formula  space group  functional  calculated band gap [eV]  experiment
Sb2SiO5  Cmc21, orthorhombic  HSE  4.28  -
Li2La2AsI5  Cmmm, orthorhombic  G0W0 with spin-orbit coupling  0.64  -
Li3VO4  Pmn21, orthorhombic  HSE  5.74  optical gap 3.87 eV (single crystal, UV-visible transmission edge)
CaIrH3  Pm-3m, cubic  r²SCAN  0.00  -